DFT results

Compound & Space group & System & Theory & Remark & Result & experimental value \\
\hline
HfSe₂ & P2₁/c, No. 14 & - & r2SCAN & - & volume 23.3 A^3/atom & - \\
CaNiC2 & Amm2 & - & r2SCAN & - & volume 12.4 A^3/atom & - \\
Na2GeTeO6 & R-3 & - & CAM-B3LYP+SOC & - & lowest Γ-point phonon frequency excluding acoustic modes (imaginary reported as negative) 90.29 cm⁻¹ & - \\
MgSn₃O₄ & I4mm, No. 107 & - & mBJ & - & orientationally averaged effective hole mass (harmonic average) 2.246 m₀ & - \\
ZrHf₂SSe₅ & P3m1, No. 156 & at 1 GPa & r²SCAN+rVV10 & - & lowest Γ-point phonon frequency excluding acoustic modes (imaginary reported as negative) 21.30 cm⁻¹ & - \\
ZnHg₃SSeTe₂ & Cm, No. 8 & - & HSE06 & - & orientationally averaged effective hole mass (harmonic average) 0.105 m₀; mixing energy relative to Hg₄SSeTe₂ and Zn₄SSeTe₂ in the I-42m structure 0.368 meV per atom & - \\
TaPt & Cmcm, No. 63 & -3% biaxial strain in the (010) plane & optB86b-vdW & - & DOS within ~0.2 eV of E_F 0.930 states/eV per atom; average v_F 4.073 10⁵ m/s & - \\
Zr₂CO & R-3m, No. 166 & - & HSE06 & - & theoretical bandgap 0.00 eV & - \\
In₅P₂Bi₃ & I-4m2, No. 119 & - & PBEsol & - & lowest Γ-point phonon frequency excluding acoustic modes (imaginary reported as negative) 17.13 cm⁻¹ & - \\
BaSr₂V₂O₈ & R3m, No. 160 & - & revPBE0 & doubtful: the cell and its end members may not have kept one structure & mixing energy relative to Ba₃V₂O₈ and Sr₃V₂O₈ in the R-3m structure 14.79 meV per atom & - \\
RbMoSeO₆ & P312, No. 149 & +3% uniaxial strain along [11-20], other dimensions held & r2SCAN & doubtful & shortest Se–X distance (X in the first shell) 1.834 Å; d_max from Se to its first coordination shell 1.944 Å & - \\
Li₂ZrF₆ & P-31m, No. 162 & - & PBEsol & - & volume 11.1 A^3/atom & volume 11.12 Å³/atom (diffraction) \\
ZrTiCu₂Si₄ & P4mm, No. 99 & - & r2SCAN & - & basal-plane ρ_e-ph at 300 K 28.30 uOhm cm; e-ph resistivity at 300 K (I ∥ c) 41.61 uOhm cm; total EPC strength λ 0.402; electronic mean free path ℓ at 300 K 5.887 nm & - \\
TiGeSi & C2/c & - & PBEsol & - & ΔE_f -0.58 eV/atom & - \\
CaRuAl2 & P4/mmm & - & PBEsol & - & volume 17.8 A^3/atom & - \\
Pb₂Ge₇Si & Cm, No. 8 & - & LDA+SOC & doubtful: it includes the strain energy of another functional's geometry & ΔE_f 0.17 eV/atom & - \\
Sc₃ZrSn₂ & P-4m2, No. 115 & - & PET-MAD-S 1.6 (machine-learned potential) & - & lowest Γ-point phonon frequency excluding acoustic modes (imaginary reported as negative) 88.85 cm⁻¹ & - \\
SrPb₅Te₆ & C2/m, No. 12 & - & LDA & doubtful: it includes the strain energy of another functional's geometry & ΔE_f -0.56 eV/atom & - \\
In₃GaAl₂As₆ & P3m1, No. 156 & - & r2SCAN & without LO-TO splitting & highest optical phonon frequency at Γ 369 cm⁻¹ & - \\
Sr₂SbBr & P4/mmm, No. 123 & - & AM05 & - & C33 101.8 GPa; C44 12.58 GPa; Poisson's ratio (Voigt–Reuss–Hill average) 0.237; longitudinal sound velocity v_l (polycrystalline) 3.575 km/s; polycrystalline shear wave velocity 2.099 km/s; Debye temperature derived from elastic moduli 211.4 K & - \\
TiNbSi₂As₂ & P4mm, No. 99 & - & BEEF-vdW & - & theoretical bandgap 0.00 eV & - \\
Rb2NaTa3O9 & P-3m1 & - & LDA & - & ΔE_f -2.98 eV/atom & - \\
YPd₃Ga₄ & P4/mmm, No. 123 & - & LDA & - & DOS within ~0.2 eV of E_F 0.489 states/eV per atom & - \\
Pb₂ZnI₆ & P-31m, No. 162 & - & SCAN+rVV10 & - & electron effective mass m* 0.68 m₀ & - \\
BeZn2CdSeTe3 & Pm & at 2 GPa & HLE16 & - & average electronic part of the relative permittivity 6.049; isotropically averaged refractive index n(λ → ∞) 2.459 & - \\
Zn2SnSiAs2P2 & P1 & - & PBEsol & - & volume 21.7 A^3/atom & - \\
Sn₂TaSe₄Te₂ & C2/m, No. 12 & - & BEEF-vdW & - & DOS within ~0.4 eV of E_F 0.431 states/eV per atom & - \\
In & Cmcm, No. 63 & - & PBEsol & - & DOS within ~0.4 eV of E_F 0.465 states/eV per atom; polarization-averaged intraband plasma energy 10.17 eV; orientation-averaged ρλ product 7.220 10⁻¹⁶ Ω m² & In (I4/mmm): plasma energy 10.9 eV (unrestricted Drude plus two-Lorentz fit) \\
SrNb2Au2 & I4/mmm & - & PBEsol & doubtful: the cell is unstable against strain in DFT & C11 93.11 GPa; C12 126.0 GPa; C13 85.29 GPa; C33 163.8 GPa; C44 44.57 GPa & - \\
NS & P2₁/c, No. 14 & at 3 GPa & HSE06+D3 & doubtful: a label or description may not fit the structure that was computed & theoretical smallest direct gap 3.331 eV & - \\
HfPb₂GeO₈ & Cmm2, No. 35 & - & evGW0@r²SCAN & - & theoretical bandgap 1.26 eV & - \\
MoGeSi & C2/c, No. 15 & - & r2SCAN & - & D_calc 7.651 g/cm³; mean nearest-neighbor separation 2.571 Å; cell parameter a 4.683 Å; b lattice parameter 8.315 Å; unit-cell parameter c 4.964 Å; cell angle beta (conventional cell) 118.0 ° & - \\